* Zr8In4Cd3Ga (space group I4/mmm), -1.5% uniaxial strain along [001]: GGA-PBEsol volume per atom 21 Å³/atom
* Ca2PdAu3In2 (space group P3m1): MACE-MPA-0 (machine-learned potential) volume per atom 23 Å³/atom
* In3AlN3As (space group Pm), +1.2% biaxial strain in the (100) plane: PET-OMat-S+D3(BJ) (machine-learned potential) volume per atom 17 Å³/atom
* MoTa11 (space group Cmmm, #65): EAM (force field) volume per atom 18 Å³/atom
* B2 AuTi (space group Pm-3m, #221), at 5 GPa: MS0 volume per atom 17 Å³/atom [experiment: AuTi (Pm-3m) at ambient pressure: volume = 17.23 Å³/atom (diffraction)]
* Ir2Pd3RuSi3 (space group Imm2, #44): GGA-PBEsol volume per atom 14 Å³/atom
* monoclinic HNaO (space group P2_1/m, #11): GGA-PBEsol volume per atom 10 Å³/atom [experiment: volume = 10.98 Å³/atom (diffraction)]
* Co3Fe3Ni2 (space group Fmmm, #69): r²SCAN (remark: doubtful: it relaxed to a cell whose proportions differ from the given one's by over 8%) volume per atom 11 Å³/atom
* WAlO4 (space group Cmmm), -0.75% biaxial strain in the (001) plane: MACE-MPA-0 (machine-learned potential) (remark: doubtful: it relaxed to a cell whose proportions differ from the given one's by over 8%) volume per atom 11 Å³/atom [experiment: unstrained WAlO4 (C2/m): volume = 9.78 Å³/atom (diffraction)]
* ordered PbZn0.5Hg0.5Te2 (space group Cmmm, #65): GGA-PBEsol volume per atom 31 Å³/atom
* AuNi2Zn (space group P4/mmm, #123), at 2.5 GPa: r²SCAN volume per atom 13 Å³/atom
* CrTa2NbN4 (space group R3m): GGA-PBEsol (remark: doubtful: this method may have relaxed the cell to another structure than the given one) volume per atom 10 Å³/atom
* Fe3NiSi4 (space group R3, #146): GAM volume per atom 10 Å³/atom
* Br6CdPb2 (space group R-3m, #166): r2SCAN+rVV10 volume per atom 33 Å³/atom
* BBi2Ni6 (space group Fm-3m, #225): PET-OMAD-S (machine-learned potential) volume per atom 13 Å³/atom
* Ga2Hf6Si (space group P4/mmm, #123): MACE-MPA-0 (machine-learned potential) volume per atom 21 Å³/atom
* Co3Cu (space group P-6m2, #187): PET-OMat-S (machine-learned potential) volume per atom 11 Å³/atom
* Al3B2Sb5 (space group I-4m2, #119): GGA-PBEsol volume per atom 24 Å³/atom
* BiFPbSe2 (space group P4/nmm, #129): r²SCAN volume per atom 25 Å³/atom
* Al4GeS10Zr (space group Amm2, #38), -1% biaxial strain in the (100) plane: GGA-PBEsol volume per atom 20 Å³/atom
* BiPd5Zn (space group P4/mmm, #123), +2% biaxial strain in the (001) plane: GGA-PBEsol volume per atom 17 Å³/atom
* O9Pb3SnTiZr (space group Cm, #8), -1.5% biaxial strain in the (010) plane: PET-OMAD-S (machine-learned potential) volume per atom 13 Å³/atom
* LaRhZn (space group P-62m, #189): GGA-PBEsol volume per atom 20 Å³/atom
* Ba2BrP (space group R-3m, #166): r²SCAN volume per atom 38 Å³/atom